Simulation summary

DFT-PBEsol run on Mg2Pd4AuBi (space group No. 166) finished: V/N = 17 Å³ per atom
PET-OMat-S (machine-learned potential) run on Ba3Pd2Cd2 (space group No. 71) finished: V/N = 34 Å³ per atom
EAM (force field) run on delta-Al3Ni2 finished: V/N = 13 Å³ per atom
DFT-r2SCAN run on Y2Ni2Al3Ga (space group No. 8) finished: V/N = 18 Å³ per atom
r2SCAN+rVV10 run on K2NiO2 (space group No. 139) finished: V/N = 19 Å³ per atom [measured: volume = 20.06 Å³/atom (diffraction)]
PET-MAD-S 1.6 (machine-learned potential) run on RbInPo (space group No. 63) finished: V/N = 42 Å³ per atom
PET-OMat-S (machine-learned potential) run on In4PSb3 (space group No. 8) finished: V/N = 34 Å³ per atom
DFT-r2SCAN run on GaSiO3 (space group No. 162) finished: V/N = 11 Å³ per atom